Relaxed structures from a DFT study of P on Mo's site in MoTe2 (P63/mmc)

They can include metastable forms and reference structures, such as a clean host or a free molecule. Learned potentials proposed many of the starting structures, and made any amorphous part.

A periodic cell (Mo37PTe76, charge -2, net moment 1 μB), relaxed in r2SCAN+rVV10:
114
Lattice="-12.3977 -9.2029 0 -14.1688 6.1353 0 -7.0844 0 -14.1809" pbc="T T T"
Te -17.592 -8.31 -12.52
Te -15.945 -5.117 -12.465
Te -19.54 -4.944 -12.518
Te -21.271 -1.954 -12.466
Te -17.644 4.042 -12.47
Te -23.008 -5.152 -12.398
Te -26.537 -5.135 -12.425
Te -28.298 -2.066 -12.444
Te -24.774 -2.05 -12.433
Te -14.186 -2.059 -12.419
Te -10.673 -2.058 -12.441
Te -17.716 -2.011 -12.446
Te -26.583 1.003 -12.435
Te -15.936 1.005 -12.448
Te -12.43 0.994 -12.438
Te -23.048 1.061 -12.424
Te -19.484 1.058 -12.43
Te -21.284 4.127 -12.4
Te -8.834 1.036 -12.255
Mo -15.899 -7.18 -10.662
P -18.598 -6.646 -10.718
Mo -17.712 -4.044 -10.661
Mo -21.285 -3.948 -10.652
Mo -19.38 5.018 -10.653
Mo -28.317 -4.109 -10.642
Mo -24.781 -4.088 -10.634
Mo -14.19 -4.118 -10.64
Mo -8.957 -1.083 -10.606
Mo -26.546 -1.04 -10.637
Mo -23.03 -0.981 -10.634
Mo -19.488 -0.993 -10.642
Mo -15.955 -1.013 -10.635
Mo -12.42 -1.037 -10.62
Mo -24.849 2.045 -10.63
Mo -17.677 2.033 -10.638
Mo -14.194 2.01 -10.631
Mo -10.728 1.991 -10.606
Mo -21.262 2.064 -10.634
Te -17.672 -8.278 -8.857
Te -23 -5.127 -8.865
Te -19.551 -5.03 -8.857
Te -21.257 4.122 -8.863
Te -15.965 -5.129 -8.845
Te -12.424 -5.138 -8.835
Te -28.329 -2.06 -8.847
Te -14.199 -2.071 -8.844
Te -10.685 -2.075 -8.796
Te -24.779 -2.049 -8.837
Te -21.262 -1.97 -8.82
Te -17.728 -2.038 -8.843
Te -19.481 1.049 -8.845
Te -15.946 1.004 -8.82
Te -12.45 0.992 -8.799
Te -8.979 0.952 -8.759
Te -23.044 1.058 -8.84
Te -17.655 4.055 -8.819
Te -14.146 4.076 -8.845
Te -19.481 -7.159 -5.351
Te -21.253 -4.089 -5.351
Te -8.854 -1.026 -5.362
Te -21.251 2.047 -5.353
Te -10.629 2.047 -5.361
Te -15.941 -7.157 -5.349
Te -12.399 -7.16 -5.342
Te -24.796 -4.091 -5.345
Te -17.71 -4.095 -5.348
Te -14.171 -4.09 -5.343
Te -10.629 -4.093 -5.348
Te -23.026 -1.023 -5.347
Te -19.479 -1.022 -5.348
Te -15.938 -1.023 -5.345
Te -12.401 -1.024 -5.347
Te -5.31 -1.02 -5.348
Te -17.71 2.048 -5.344
Te -14.172 2.052 -5.345
Te -15.941 5.117 -5.344
Mo -19.483 -5.111 -3.551
Mo -8.852 -5.111 -3.553
Mo -21.252 -2.045 -3.551
Mo -10.623 -2.046 -3.553
Mo -7.083 -2.045 -3.551
Mo -19.481 1.023 -3.55
Mo -12.398 1.026 -3.552
Mo -8.861 1.018 -3.562
Mo -14.174 -8.179 -3.544
Mo -23.023 -5.114 -3.548
Mo -15.942 -5.117 -3.546
Mo -12.398 -5.112 -3.545
Mo -24.794 -2.046 -3.545
Mo -17.709 -2.048 -3.549
Mo -14.171 -2.045 -3.545
Mo -15.94 1.024 -3.547
Mo -5.31 1.023 -3.547
Mo -17.709 4.094 -3.546
Mo -14.173 4.093 -3.545
Te -21.252 -4.089 -1.752
Te -10.622 -4.089 -1.753
Te -7.082 -4.088 -1.753
Te -23.023 -1.018 -1.752
Te -19.481 -1.023 -1.753
Te -12.394 -1.02 -1.755
Te -8.854 -1.021 -1.757
Te -17.711 2.047 -1.751
Te -10.624 2.041 -1.756
Te -7.09 2.043 -1.758
Te -15.94 -7.16 -1.738
Te -12.399 -7.158 -1.745
Te -24.794 -4.093 -1.749
Te -17.713 -4.094 -1.748
Te -14.171 -4.091 -1.747
Te -15.943 -1.02 -1.749
Te -5.315 -1.021 -1.75
Te -14.168 2.047 -1.748
Te -15.942 5.12 -1.738

A periodic cell (Mo37PTe76, net moment 1 μB), relaxed in r2SCAN+rVV10:
114
Lattice="-12.3977 -9.2029 0 -14.1688 6.1353 0 -7.0844 0 -14.1809" pbc="T T T"
Te -17.558 -8.332 -12.524
Te -15.905 -5.1 -12.485
Te -19.538 -4.911 -12.52
Te -28.286 -2.054 -12.462
Te -17.687 -2.014 -12.459
Te -21.271 -1.944 -12.463
Te -17.63 4.026 -12.469
Te -26.535 -5.127 -12.416
Te -23.023 -5.137 -12.41
Te -24.778 -2.035 -12.431
Te -14.146 -2.042 -12.416
Te -10.633 -2.025 -12.424
Te -26.554 1.024 -12.438
Te -19.467 1.042 -12.428
Te -15.908 1 -12.444
Te -12.384 1.011 -12.424
Te -23.034 1.069 -12.425
Te -21.274 4.105 -12.409
Te -8.65 1.142 -11.931
P -18.543 -6.621 -10.784
Mo -15.876 -7.155 -10.675
Mo -21.302 -3.957 -10.659
Mo -17.672 -4.05 -10.674
Mo -19.387 5.004 -10.66
Mo -28.321 -4.091 -10.643
Mo -24.776 -4.074 -10.629
Mo -14.162 -4.104 -10.643
Mo -8.909 -1.126 -10.552
Mo -26.558 -1.021 -10.638
Mo -23.03 -0.968 -10.634
Mo -19.466 -1.017 -10.645
Mo -15.935 -1.027 -10.633
Mo -12.385 -1.015 -10.605
Mo -17.661 2.019 -10.639
Mo -14.168 2.013 -10.622
Mo -24.823 2.063 -10.622
Mo -21.243 2.057 -10.628
Mo -10.743 2.052 -10.553
Te -17.693 -8.284 -8.922
Te -19.566 -5.055 -8.924
Te -23.019 -5.072 -8.824
Te -15.936 -5.12 -8.844
Te -12.407 -5.125 -8.831
Te -17.708 -2.057 -8.838
Te -14.175 -2.065 -8.837
Te -10.682 -2.086 -8.762
Te -28.332 -2.045 -8.839
Te -24.788 -2.025 -8.836
Te -21.258 -1.968 -8.828
Te -19.458 1.024 -8.847
Te -15.932 0.997 -8.819
Te -12.46 1 -8.761
Te -8.968 0.958 -8.785
Te -23.028 1.057 -8.831
Te -17.646 4.046 -8.826
Te -21.214 4.078 -8.825
Te -14.151 4.09 -8.847
Te -19.478 -7.158 -5.343
Te -15.944 -7.157 -5.345
Te -12.397 -7.157 -5.344
Te -24.798 -4.09 -5.341
Te -21.249 -4.088 -5.348
Te -17.711 -4.095 -5.343
Te -14.172 -4.09 -5.337
Te -10.629 -4.094 -5.343
Te -23.025 -1.023 -5.346
Te -19.479 -1.022 -5.346
Te -15.94 -1.023 -5.341
Te -12.402 -1.025 -5.341
Te -8.853 -1.021 -5.348
Te -5.307 -1.018 -5.344
Te -21.25 2.044 -5.349
Te -17.709 2.047 -5.342
Te -10.624 2.044 -5.346
Te -14.173 2.05 -5.339
Te -15.939 5.113 -5.343
Mo -14.169 -8.178 -3.551
Mo -23.021 -5.112 -3.55
Mo -8.852 -5.111 -3.552
Mo -21.251 -2.044 -3.551
Mo -10.625 -2.045 -3.551
Mo -7.08 -2.045 -3.553
Mo -19.482 -5.113 -3.546
Mo -15.942 -5.118 -3.541
Mo -12.398 -5.113 -3.543
Mo -24.795 -2.044 -3.545
Mo -17.71 -2.048 -3.547
Mo -14.172 -2.045 -3.541
Mo -19.48 1.023 -3.549
Mo -15.941 1.023 -3.544
Mo -12.399 1.024 -3.549
Mo -8.853 1.022 -3.549
Mo -5.31 1.024 -3.542
Mo -17.707 4.094 -3.543
Mo -14.172 4.094 -3.541
Te -24.792 -4.092 -1.75
Te -21.253 -4.088 -1.752
Te -10.621 -4.089 -1.754
Te -7.081 -4.089 -1.754
Te -23.021 -1.018 -1.755
Te -19.481 -1.021 -1.752
Te -12.395 -1.021 -1.751
Te -8.852 -1.024 -1.755
Te -10.625 2.043 -1.755
Te -15.933 -7.162 -1.742
Te -12.4 -7.16 -1.747
Te -17.712 -4.092 -1.747
Te -14.171 -4.091 -1.747
Te -15.944 -1.021 -1.747
Te -5.314 -1.023 -1.749
Te -17.712 2.047 -1.749
Te -14.169 2.045 -1.747
Te -7.084 2.045 -1.748
Te -15.941 5.124 -1.742

A periodic cell (Mo17PTe36, charge +1, net moment 2 μB), relaxed in r2SCAN+rVV10:
54
Lattice="10.6266 0 0 5.3133 9.2029 0 0 0 14.1809" pbc="T T T"
Te 5.364 1.073 1.637
Te 12.417 7.271 1.642
Te 1.909 1.081 1.67
Te 8.811 1.151 1.709
Te 3.513 4.156 1.749
Te 7.072 4.189 1.68
Te 5.326 7.208 1.696
Te 8.892 7.243 1.685
Te 10.614 4.177 1.851
P 10.688 0.894 3.49
Mo 3.678 2.035 3.501
Mo 7.011 2.147 3.501
Mo 5.334 5.168 3.502
Mo 8.77 5.248 3.509
Mo 12.389 5.328 3.508
Mo 7.139 8.218 3.501
Mo 14.135 8.224 3.501
Mo 10.684 8.263 3.503
Te 10.613 4.195 5.189
Te 1.903 1.085 5.323
Te 8.819 1.158 5.283
Te 3.516 4.155 5.258
Te 7.067 4.186 5.327
Te 5.326 7.208 5.306
Te 8.889 7.251 5.324
Te 5.365 1.074 5.366
Te 12.422 7.28 5.367
Te 3.524 2.058 8.807
Te 7.079 2.059 8.806
Te 10.616 2.063 8.802
Te 5.295 5.125 8.806
Te 8.845 5.128 8.798
Te 12.38 5.127 8.795
Te 7.068 8.195 8.803
Te 10.614 8.195 8.815
Te 14.161 8.199 8.804
Mo 1.761 1.038 10.598
Mo 5.306 1.047 10.599
Mo 8.853 1.042 10.599
Mo 3.524 4.11 10.599
Mo 7.079 4.111 10.597
Mo 10.618 4.113 10.595
Mo 5.305 7.176 10.598
Mo 8.842 7.173 10.598
Mo 12.396 7.171 10.598
Te 3.525 2.057 12.393
Te 7.081 2.061 12.39
Te 10.617 2.064 12.393
Te 5.297 5.125 12.39
Te 8.848 5.126 12.395
Te 12.379 5.125 12.399
Te 7.07 8.194 12.394
Te 10.616 8.193 12.384
Te 14.162 8.197 12.393

A periodic cell (Mo17PTe36, charge +1, net moment 2 μB), relaxed in HSE06 with forces of up to 0.10 eV/Å left:
54
Lattice="10.6266 0 0 5.3133 9.2029 0 0 0 14.1809" pbc="T T T"
Te 1.883 0.893 1.7
Te 5.327 1.013 1.73
Te 3.566 4.106 1.746
Te 10.568 4.26 1.698
Te 8.912 7.197 1.671
Te 12.393 7.182 1.739
Te 7.086 4.053 1.783
Te 5.282 7.168 1.781
Te 9.033 1.121 2.253
P 11.567 2.594 3.429
Mo 3.598 2.045 3.526
Mo 5.341 5.122 3.54
Mo 8.802 5.237 3.516
Mo 12.419 5.155 3.525
Mo 7.158 8.069 3.514
Mo 6.932 2.035 3.609
Mo 14.095 8.045 3.612
Mo 10.616 8.185 3.551
Te 1.771 0.921 5.245
Te 10.535 4.142 5.249
Te 8.724 0.94 5.347
Te 3.553 4.098 5.309
Te 7.086 4.105 5.322
Te 5.331 7.14 5.326
Te 5.234 1.001 5.401
Te 12.334 7.103 5.393
Te 8.878 7.177 5.38
Te 3.53 2.043 8.858
Te 7.082 2.041 8.852
Te 10.622 2.042 8.858
Te 5.308 5.109 8.86
Te 8.855 5.108 8.862
Te 12.39 5.104 8.858
Te 7.078 8.181 8.863
Te 10.62 8.178 8.863
Te 14.165 8.179 8.851
Mo 1.768 1.027 10.633
Mo 5.313 1.03 10.624
Mo 8.854 1.023 10.621
Mo 3.541 4.09 10.628
Mo 7.085 4.087 10.627
Mo 10.627 4.088 10.633
Mo 5.31 7.161 10.628
Mo 8.854 7.16 10.631
Mo 12.402 7.158 10.624
Te 3.538 2.044 12.399
Te 7.084 2.038 12.398
Te 10.613 2.038 12.401
Te 5.309 5.109 12.396
Te 8.848 5.106 12.398
Te 12.396 5.11 12.398
Te 7.075 8.179 12.399
Te 10.627 8.181 12.392
Te 14.162 8.184 12.398

A periodic cell (Mo17PTe36, net moment 1 μB), relaxed in HSE06:
54
Lattice="10.6266 0 0 5.3133 9.2029 0 0 0 14.1809" pbc="T T T"
Te 1.901 0.896 1.669
Te 5.348 1.019 1.738
Te 3.56 4.099 1.745
Te 10.584 4.268 1.668
Te 8.922 7.199 1.702
Te 12.412 7.192 1.748
Te 7.095 4.054 1.798
Te 5.29 7.167 1.794
Te 9.084 1.148 2.288
P 11.537 2.571 3.392
Mo 3.588 2.031 3.519
Mo 5.328 5.11 3.54
Mo 12.404 5.147 3.517
Mo 8.841 5.213 3.51
Mo 7.159 8.104 3.509
Mo 6.958 2.03 3.621
Mo 14.109 8.066 3.623
Mo 10.639 8.195 3.552
Te 1.764 0.927 5.243
Te 10.542 4.128 5.248
Te 3.542 4.09 5.299
Te 7.099 4.116 5.313
Te 5.349 7.138 5.317
Te 8.887 7.177 5.344
Te 8.717 0.932 5.395
Te 5.234 1.005 5.401
Te 12.342 7.096 5.39
Te 14.171 8.181 8.849
Te 3.537 2.047 8.857
Te 7.085 2.047 8.85
Te 10.63 2.048 8.857
Te 5.315 5.113 8.857
Te 8.86 5.114 8.861
Te 12.395 5.107 8.857
Te 7.086 8.184 8.86
Te 10.625 8.183 8.859
Mo 1.775 1.029 10.633
Mo 5.319 1.033 10.626
Mo 8.86 1.027 10.618
Mo 3.547 4.095 10.627
Mo 7.091 4.091 10.627
Mo 10.632 4.093 10.634
Mo 5.317 7.164 10.627
Mo 8.861 7.164 10.632
Mo 12.407 7.164 10.623
Te 3.545 2.048 12.399
Te 7.092 2.041 12.398
Te 10.619 2.041 12.4
Te 5.316 5.113 12.398
Te 8.853 5.111 12.4
Te 12.403 5.116 12.397
Te 7.082 8.181 12.4
Te 10.634 8.184 12.394
Te 14.169 8.188 12.396

A periodic cell (Mo17PTe36, charge -1), relaxed in HSE06:
54
Lattice="10.6266 0 0 5.3133 9.2029 0 0 0 14.1809" pbc="T T T"
Te 1.867 0.881 1.658
Te 5.328 1.008 1.74
Te 3.517 4.078 1.74
Te 10.543 4.256 1.659
Te 8.879 7.182 1.717
Te 7.059 4.037 1.792
Te 5.252 7.157 1.79
Te 12.389 7.186 1.757
Te 9.078 1.151 2.321
P 11.489 2.549 3.373
Mo 3.558 2.008 3.509
Mo 5.287 5.092 3.53
Mo 12.361 5.132 3.508
Mo 8.805 5.179 3.499
Mo 7.107 8.103 3.499
Mo 10.604 8.182 3.548
Mo 6.947 2.022 3.613
Mo 14.094 8.07 3.621
Te 1.709 0.918 5.219
Te 10.496 4.09 5.223
Te 3.499 4.069 5.288
Te 7.062 4.097 5.302
Te 5.312 7.125 5.308
Te 8.848 7.161 5.314
Te 5.231 0.995 5.385
Te 12.323 7.099 5.371
Te 8.612 0.879 5.546
Te 3.52 2.035 8.868
Te 7.064 2.042 8.86
Te 10.613 2.037 8.867
Te 5.299 5.103 8.874
Te 8.841 5.104 8.875
Te 12.377 5.098 8.868
Te 7.068 8.17 8.875
Te 10.605 8.171 8.873
Te 14.156 8.165 8.857
Mo 1.76 1.016 10.646
Mo 5.301 1.024 10.64
Mo 8.838 1.014 10.625
Mo 3.528 4.083 10.64
Mo 7.073 4.08 10.647
Mo 10.614 4.085 10.647
Mo 5.298 7.153 10.647
Mo 12.391 7.153 10.637
Mo 8.842 7.152 10.65
Te 3.526 2.037 12.414
Te 7.076 2.028 12.416
Te 10.6 2.029 12.41
Te 5.296 5.101 12.416
Te 8.837 5.1 12.418
Te 12.385 5.106 12.412
Te 7.065 8.171 12.419
Te 10.618 8.175 12.41
Te 14.15 8.181 12.414

A periodic cell (Mo17PTe36, charge -2, net moment 1 μB), relaxed in HSE06 with forces of up to 0.11 eV/Å left:
54
Lattice="10.6266 0 0 5.3133 9.2029 0 0 0 14.1809" pbc="T T T"
Te 1.85 0.892 1.661
Te 5.313 1.004 1.735
Te 10.548 4.241 1.651
Te 8.876 7.184 1.723
Te 7.07 4.043 1.807
Te 3.517 4.075 1.77
Te 5.263 7.16 1.804
Te 12.378 7.17 1.751
Te 8.982 1.094 2.135
P 11.458 2.538 3.427
Mo 3.547 1.987 3.517
Mo 5.29 5.094 3.542
Mo 12.341 5.131 3.517
Mo 8.818 5.198 3.521
Mo 7.124 8.104 3.525
Mo 10.622 8.19 3.549
Mo 6.952 1.992 3.597
Mo 14.069 8.089 3.602
Te 1.739 0.932 5.294
Te 3.496 4.064 5.282
Te 7.075 4.082 5.295
Te 10.525 4.122 5.305
Te 5.3 7.14 5.303
Te 8.863 7.169 5.338
Te 5.24 0.993 5.38
Te 12.33 7.107 5.367
Te 8.652 0.902 5.505
Te 14.155 8.169 8.848
Te 3.522 2.035 8.862
Te 7.067 2.038 8.853
Te 10.612 2.036 8.87
Te 5.301 5.105 8.877
Te 8.839 5.103 8.864
Te 12.379 5.098 8.862
Te 7.066 8.171 8.866
Te 10.607 8.173 8.87
Mo 1.767 1.012 10.643
Mo 5.302 1.028 10.639
Mo 8.833 1.008 10.626
Mo 3.525 4.079 10.638
Mo 7.081 4.078 10.646
Mo 10.612 4.094 10.643
Mo 8.837 7.147 10.643
Mo 5.296 7.163 10.647
Mo 12.397 7.151 10.633
Te 3.526 2.037 12.418
Te 7.077 2.027 12.419
Te 10.602 2.031 12.405
Te 5.297 5.103 12.412
Te 8.838 5.103 12.42
Te 12.386 5.105 12.413
Te 7.068 8.171 12.419
Te 10.617 8.172 12.404
Te 14.148 8.181 12.418

A periodic cell (Mo17PTe36, charge -3), relaxed in HSE06:
54
Lattice="10.6266 0 0 5.3133 9.2029 0 0 0 14.1809" pbc="T T T"
Te 1.93 1.011 1.704
Te 5.362 1.003 1.693
Te 8.751 1.006 1.718
Te 12.385 7.18 1.726
Te 3.474 4.075 1.846
Te 7.06 4.114 1.777
Te 10.602 4.117 1.772
Te 5.31 7.172 1.782
Te 8.881 7.152 1.8
P 10.676 0.995 3.537
Mo 3.696 1.938 3.547
Mo 6.984 2.06 3.541
Mo 5.296 5.135 3.544
Mo 8.817 5.117 3.544
Mo 12.309 5.226 3.544
Mo 7.122 8.208 3.544
Mo 10.681 8.219 3.545
Mo 14.1 8.157 3.548
Te 3.475 4.076 5.244
Te 7.059 4.112 5.308
Te 10.599 4.106 5.312
Te 5.311 7.172 5.311
Te 8.88 7.152 5.288
Te 1.924 1.012 5.376
Te 5.369 1 5.396
Te 8.759 1.015 5.367
Te 12.384 7.176 5.366
Te 8.855 5.115 8.847
Te 3.544 2.051 8.861
Te 7.083 2.052 8.867
Te 10.627 2.056 8.864
Te 5.305 5.12 8.854
Te 12.389 5.114 8.855
Te 7.083 8.18 8.862
Te 10.622 8.186 8.867
Te 14.169 8.19 8.855
Mo 1.779 1.031 10.636
Mo 5.311 1.035 10.643
Mo 8.861 1.027 10.637
Mo 3.543 4.097 10.637
Mo 7.083 4.109 10.634
Mo 10.619 4.108 10.641
Mo 5.309 7.162 10.635
Mo 8.854 7.151 10.638
Mo 12.406 7.165 10.634
Te 3.539 2.05 12.419
Te 7.089 2.054 12.411
Te 10.627 2.052 12.412
Te 5.309 5.119 12.418
Te 8.847 5.114 12.429
Te 12.392 5.117 12.418
Te 7.08 8.18 12.409
Te 10.625 8.177 12.409
Te 14.169 8.185 12.414

A periodic cell (Mo17PTe36, charge -3), relaxed in HSE06 with forces of up to 0.12 eV/Å left:
54
Lattice="10.6266 0 0 5.3133 9.2029 0 0 0 14.1809" pbc="T T T"
Te 1.904 1.01 1.697
Te 5.347 0.99 1.669
Te 8.759 1.003 1.728
Te 12.384 7.19 1.715
Te 3.476 4.061 1.85
Te 7.085 4.096 1.804
Te 10.604 4.138 1.769
Te 5.312 7.154 1.781
Te 8.878 7.181 1.78
P 10.67 1.018 3.542
Mo 3.694 1.914 3.546
Mo 6.959 1.996 3.544
Mo 5.295 5.124 3.545
Mo 8.852 5.191 3.544
Mo 12.326 5.265 3.543
Mo 7.11 8.209 3.543
Mo 10.673 8.225 3.545
Mo 14.113 8.15 3.548
Te 3.474 4.061 5.24
Te 7.085 4.096 5.285
Te 10.601 4.127 5.31
Te 5.315 7.156 5.312
Te 8.878 7.18 5.308
Te 1.904 1.005 5.389
Te 5.351 0.987 5.421
Te 8.764 1.006 5.363
Te 12.383 7.184 5.375
Te 8.856 5.116 8.845
Te 12.389 5.114 8.85
Te 3.542 2.052 8.86
Te 7.085 2.051 8.864
Te 10.625 2.056 8.865
Te 5.307 5.117 8.857
Te 7.083 8.182 8.861
Te 10.622 8.182 8.865
Te 14.168 8.188 8.856
Mo 1.778 1.031 10.636
Mo 5.313 1.033 10.638
Mo 8.857 1.028 10.637
Mo 3.539 4.098 10.637
Mo 7.088 4.105 10.635
Mo 10.622 4.111 10.64
Mo 5.312 7.163 10.636
Mo 8.854 7.153 10.638
Mo 12.404 7.16 10.634
Te 3.54 2.051 12.416
Te 7.085 2.051 12.412
Te 10.626 2.053 12.41
Te 5.309 5.116 12.416
Te 8.852 5.115 12.43
Te 12.392 5.117 12.422
Te 7.081 8.182 12.41
Te 10.625 8.178 12.407
Te 14.168 8.184 12.413

A periodic cell (Mo17PTe36, charge +1), relaxed in HSE06:
54
Lattice="10.6266 0 0 5.3133 9.2029 0 0 0 14.1809" pbc="T T T"
Te 5.29 1.008 1.675
Te 12.368 7.152 1.684
Te 1.805 0.909 1.767
Te 3.54 4.094 1.809
Te 7.07 4.101 1.758
Te 10.544 4.186 1.762
Te 5.318 7.129 1.755
Te 8.901 7.188 1.785
Te 8.921 1.054 2.184
Mo 3.608 1.958 3.547
P 11.677 2.658 3.545
Mo 5.363 5.132 3.548
Mo 8.836 5.149 3.548
Mo 12.346 5.21 3.547
Mo 7.102 8.14 3.546
Mo 10.692 8.227 3.548
Mo 6.849 2.099 3.55
Mo 14.108 7.942 3.551
Te 8.913 1.052 4.927
Te 1.804 0.907 5.325
Te 3.539 4.093 5.286
Te 7.071 4.102 5.34
Te 10.544 4.179 5.33
Te 5.32 7.128 5.341
Te 8.9 7.187 5.309
Te 5.285 1.007 5.421
Te 12.366 7.149 5.414
Te 3.531 2.043 8.861
Te 7.083 2.038 8.858
Te 10.613 2.037 8.86
Te 5.305 5.107 8.864
Te 8.85 5.108 8.862
Te 12.39 5.104 8.861
Te 7.076 8.177 8.862
Te 10.623 8.179 8.868
Te 14.164 8.181 8.857
Mo 1.764 1.024 10.631
Mo 5.311 1.03 10.631
Mo 8.851 1.021 10.632
Mo 3.536 4.088 10.631
Mo 7.083 4.086 10.631
Mo 10.623 4.087 10.632
Mo 5.308 7.16 10.631
Mo 8.853 7.158 10.631
Mo 12.401 7.156 10.63
Te 3.531 2.042 12.402
Te 7.083 2.039 12.405
Te 10.613 2.038 12.403
Te 5.305 5.107 12.399
Te 8.848 5.108 12.4
Te 12.39 5.105 12.402
Te 7.077 8.177 12.401
Te 10.623 8.178 12.394
Te 14.163 8.181 12.404

A periodic cell (Mo17PTe36, charge -1, net moment 2 μB), relaxed in HSE06 with forces of up to 0.10 eV/Å left:
54
Lattice="10.6266 0 0 5.3133 9.2029 0 0 0 14.1809" pbc="T T T"
Te 1.806 0.905 1.726
Te 5.258 0.998 1.719
Te 10.542 4.194 1.721
Te 12.343 7.131 1.732
Te 8.872 7.179 1.747
Te 3.507 4.074 1.796
Te 7.066 4.07 1.798
Te 5.288 7.141 1.794
Te 8.831 1.002 1.938
Mo 6.927 2.007 3.55
Mo 3.54 1.986 3.551
P 11.482 2.552 3.553
Mo 5.294 5.096 3.551
Mo 12.338 5.136 3.552
Mo 8.816 5.189 3.55
Mo 7.119 8.105 3.553
Mo 14.07 8.055 3.551
Mo 10.629 8.196 3.551
Te 8.831 1.003 5.162
Te 3.508 4.074 5.307
Te 7.067 4.07 5.303
Te 5.287 7.14 5.309
Te 1.812 0.905 5.379
Te 5.259 0.997 5.381
Te 10.54 4.193 5.383
Te 12.344 7.132 5.372
Te 8.875 7.175 5.355
Te 3.525 2.037 8.867
Te 7.071 2.032 8.864
Te 10.607 2.034 8.868
Te 5.297 5.103 8.868
Te 8.837 5.103 8.867
Te 12.381 5.1 8.866
Te 7.065 8.17 8.866
Te 10.611 8.174 8.872
Te 14.153 8.175 8.861
Mo 1.76 1.016 10.639
Mo 5.302 1.023 10.643
Mo 8.841 1.015 10.64
Mo 3.528 4.083 10.64
Mo 7.074 4.079 10.64
Mo 10.614 4.087 10.64
Mo 5.298 7.155 10.64
Mo 8.84 7.151 10.64
Mo 12.391 7.151 10.637
Te 3.522 2.037 12.414
Te 7.072 2.032 12.418
Te 10.608 2.034 12.411
Te 5.298 5.102 12.411
Te 8.837 5.102 12.413
Te 12.383 5.102 12.412
Te 7.066 8.17 12.412
Te 10.613 8.17 12.408
Te 14.151 8.174 12.416

A periodic cell (Mo17PTe36, net moment 3 μB), relaxed in HSE06:
54
Lattice="10.6266 0 0 5.3133 9.2029 0 0 0 14.1809" pbc="T T T"
Te 1.838 0.919 1.745
Te 5.294 1.008 1.725
Te 10.576 4.207 1.739
Te 8.9 7.188 1.694
Te 12.376 7.151 1.735
Te 3.56 4.099 1.785
Te 7.098 4.077 1.793
Te 5.316 7.158 1.787
Te 8.868 1.018 1.934
Mo 3.597 2.024 3.551
Mo 6.964 2.018 3.552
P 11.554 2.589 3.551
Mo 5.342 5.121 3.553
Mo 8.822 5.241 3.551
Mo 12.407 5.161 3.552
Mo 7.171 8.076 3.553
Mo 14.104 8.071 3.554
Mo 10.631 8.19 3.552
Te 8.865 1.016 5.174
Te 3.56 4.097 5.319
Te 7.1 4.077 5.311
Te 5.317 7.157 5.319
Te 1.839 0.92 5.358
Te 5.294 1.006 5.378
Te 10.575 4.204 5.364
Te 12.375 7.149 5.37
Te 8.901 7.185 5.41
Te 14.17 8.186 8.85
Te 3.541 2.048 8.854
Te 7.089 2.043 8.852
Te 10.625 2.045 8.855
Te 5.314 5.113 8.857
Te 8.856 5.112 8.857
Te 12.399 5.111 8.854
Te 7.082 8.182 8.858
Te 10.63 8.185 8.861
Mo 1.775 1.029 10.627
Mo 5.319 1.034 10.627
Mo 8.859 1.026 10.627
Mo 3.545 4.093 10.626
Mo 7.091 4.09 10.626
Mo 10.632 4.095 10.627
Mo 5.315 7.165 10.627
Mo 8.859 7.162 10.626
Mo 12.409 7.161 10.625
Te 3.541 2.047 12.4
Te 7.089 2.043 12.402
Te 10.625 2.045 12.398
Te 5.314 5.112 12.396
Te 8.856 5.111 12.396
Te 12.4 5.112 12.398
Te 7.083 8.182 12.396
Te 10.631 8.182 12.391
Te 14.169 8.184 12.401

A periodic cell (Mo17PTe36, net moment 1 μB), relaxed in DD-RSH-CAM with forces of up to 0.12 eV/Å left:
54
Lattice="10.6266 0 0 5.3133 9.2029 0 0 0 14.1809" pbc="T T T"
Te 1.904 0.896 1.654
Te 5.349 1.018 1.731
Te 3.56 4.099 1.738
Te 10.586 4.271 1.654
Te 8.924 7.2 1.687
Te 12.412 7.194 1.742
Te 7.095 4.052 1.794
Te 5.288 7.169 1.79
Te 9.087 1.15 2.289
P 11.539 2.572 3.386
Mo 3.59 2.031 3.518
Mo 5.329 5.111 3.539
Mo 12.405 5.148 3.515
Mo 8.84 5.22 3.508
Mo 7.165 8.1 3.507
Mo 6.955 2.028 3.623
Mo 14.106 8.066 3.626
Mo 10.637 8.194 3.552
Te 1.764 0.928 5.25
Te 3.542 4.09 5.302
Te 7.1 4.115 5.319
Te 10.543 4.127 5.254
Te 5.349 7.139 5.322
Te 8.713 0.93 5.412
Te 5.232 1.004 5.41
Te 12.34 7.095 5.398
Te 8.888 7.177 5.355
Te 7.085 2.047 8.846
Te 14.171 8.181 8.844
Te 3.536 2.047 8.853
Te 10.63 2.047 8.852
Te 5.315 5.113 8.854
Te 8.86 5.114 8.857
Te 12.395 5.107 8.853
Te 7.086 8.184 8.857
Te 10.624 8.183 8.856
Mo 1.775 1.03 10.633
Mo 5.319 1.034 10.626
Mo 8.86 1.027 10.617
Mo 3.548 4.095 10.627
Mo 7.091 4.091 10.628
Mo 10.633 4.093 10.634
Mo 5.317 7.164 10.628
Mo 8.861 7.164 10.633
Mo 12.407 7.164 10.623
Te 3.544 2.048 12.403
Te 7.093 2.041 12.403
Te 10.618 2.041 12.405
Te 5.316 5.112 12.403
Te 8.853 5.11 12.404
Te 12.403 5.116 12.401
Te 7.081 8.181 12.405
Te 10.634 8.184 12.398
Te 14.169 8.189 12.401
